When tetragonal scandium disilicide (space group I4/mmm) is calculated with r²SCAN-L, the computed band gap is 0.00 eV.
We ran HSE06 on tetragonal Fe1 Ni6 Pd1 (space group P4/mmm) and found that its computed band gap is 0.00 eV.
We ran SCAN on triclinic Ba8 Ge1 P8 Sn3 (space group P1) and found that its computed band gap is 0.60 eV.
When rhombohedral S2 Sc1 Sr1 (space group R-3m) is calculated with HSE12s, the computed band gap is 0.00 eV.
We ran PBEsol on orthorhombic Ir10 Ta1 V1 (space group Imm2) (+3.6% biaxial strain in the (001) plane, other dimensions held) and found that its computed band gap is 0.00 eV.
We ran RS-DDH on ilmenite-type LiNbO3 (space group R-3) (+1.5% uniaxial strain along [1-100]) and found that its computed band gap is 6.12 eV. Experimentally, unstrained LiNbO3 (R3c) has a band gap of 4.0 eV (approximate value).
When SrMg3Ge8O20 (space group Pm) is calculated with r²SCAN, the computed band gap is 3.46 eV.
When sellaite (magnesium difluoride) (+3% biaxial strain in the (110) plane, other dimensions held) is calculated with DD-r²SCANH, the computed band gap is 13.22 eV. As measured, unstrained MgF2 (P42/mnm) has a band gap of 12.4 eV (reflectance).
We ran AM05 on tetragonal Au1 Fe4 Ti5 (space group P4/mmm) and found that its computed band gap is 0.00 eV.
When SnGeSi8 (space group Imm2) is calculated with PBEsol (remark: doubtful: the gap is so narrow that the bands may be crossed or inverted), the computed band gap is 0.14 eV.
When tetragonal Br1 I3 La2 O4 Y2 (space group I4mm) (on the lattice of La2Bi2O4I3Br) is calculated with GW (G0W0 from HSE06), the computed band gap is 5.64 eV.
We ran r²SCAN on orthorhombic Al3 Cu1 Ni4 (space group Pmmm) and found that its computed band gap is 0.00 eV.